Computed values

Q: What does DFT-PBE give for GaAlNP (Cm) (-3% (010) biaxial strain)?
A: The volume is 14.9 Å^3/atom.

Task: estimate the PET-MAD-S 1.6 (machine-learned potential) result for SnGe11 (P3m1).
Answer: volume 24.1 Å^3/atom

Q: What does PET-OMat-S (machine-learned potential) give for Ga2Al4PAs5 (P3m1)?
A: The volume is 23.1 Å^3/atom.

Q: What does DFT-PBE give for Mn2FeO3 (P2/m)?
A: The volume is 10.5 Å^3/atom.

Measurements on unstrained LiF (Fm-3m) find a volume of 8.17 Å³/atom (diffraction).
Q: What does DFT-PBE give for LiF (Fm-3m) (-1% uniaxial strain along [001])?
A: The volume is 8.3 Å^3/atom.

Q: What does DFT-PBEsol give for Pb2ZrSnO6 (Pmm2)?
A: The volume is 14.1 Å^3/atom.

Q: What does DFT-PBEsol give for AgCrSeTe (R3m) (+3% (0001) biaxial strain)?
A: The volume is 26.5 Å^3/atom.

Task: estimate the DFT-PBEsol result for Pd2CoNiGe2 (P-6m2).
Answer: volume 12.9 Å^3/atom